With vdW-DF2, we obtain for ordered Cs0.5K0.5CaSb (P4mm) (remark: doubtful) a directionally averaged hole effective mass (harmonic mean) of 1.101 m_e.

With PET-MAD-S 1.6 (machine-learned potential), we obtain for Ba2AuCuAs2 (P-6m2) an atomic volume of 26.4 A^3/atom.

Calculations on a Ni atom occupying a Si lattice site in tetragonal S2Si (1 of 8 replaced) with r²SCAN yield a cell parameter a of 5.583 Å, a unit-cell edge length c of 8.547 Å, a mean dopant-site bond length (CN = 4) of 2.155 Å and a ΔV/V (per-atom volumes) of -0.341 %.

With r2SCAN+D3(BJ), we obtain for RhAuGa3 (C2/m) an enthalpy of formation of -0.33 eV/atom.

With r²SCAN, we obtain for an In atom occupying a Zn lattice site in Cd2O6WZn (P21/c) (1 of 4 replaced) a cell parameter a of 5.406 Å, a lattice parameter b of 5.517 Å, a unit-cell edge length c of 9.508 Å, a mean dopant-site bond length (CN = 6) of 2.146 Å and a ΔV/V (per-atom volumes) of 1.732 %.

With GGA-PBEsol, we obtain for FePtSb2Ti2 (I-42d) (remark: doubtful) an effective mass of electrons of 0.65 m_e.

With rVV10, we obtain for a neutral H interstitial in ordered MoVSe3.5Te0.5 (Cm) (supercell of 24 atoms) a largest host-atom relaxation distance of 0.090 Å.

Calculations on the (11-20) surface of La2MgO6Sn (R-3) (11.4-Å-thick slab) with optB88-vdW yield a calculated E_gap of 2.86 eV.

Calculations on a neutral vacant S site in ordered ScSe0.25S0.75 (Pm-3m) (pure-element reservoirs, 32-atom supercell) with SevenNet-l3i5 (machine-learned potential) yield a formation energy E_f of 4.32 eV.

Calculations on Ba2O6TaZr (Fm-3m) with GGA-PBEsol yield a K_0 of 177 GPa.

With mTASK, we obtain for ferroelectric LiO3Ta a calculated largest E_g near the Fermi energy of 5.015 eV and a calculated energy gap between occupied and unoccupied states of 5.015 eV. Experimentally, LiO3Ta (R3c) has a band gap of 4.5 eV (UV absorption edge).

Calculations on the (0001) surface of CrPd3Cu3 (P63/m) (6.6 Å film) with HSE (remark: not the ground state; doubtful: the cells may be in different spin or electronic states, so their differences needn't come from the stated change) yield a work function φ of 4.81 eV.

Calculations on LaO3Ti (R-3c) with GGA-PBEsol yield a DOS within ~0.4 eV of E_F of 0.470 states/eV per atom.

With rSCAN, we obtain for Ta3Sn (Pm-3n) a calculated E_gap of 0.00 eV. In the lab, it shows a band gap of 0 eV (A15, a metal, no gap).

Calculations on the (001) surface of gamma-FeLiO2 (I41/amd) (8.1-Å-thick slab) with r²SCAN yield a work function φ of 4.50 eV.

With r2SCAN+rVV10, we obtain for a neutral vacant vanadium site in Mg2O3V (Immm) (supercell of 48 atoms) a calculated largest E_g near the Fermi energy of 2.277 eV and a calculated energy gap between occupied and unoccupied states of 0.000 eV.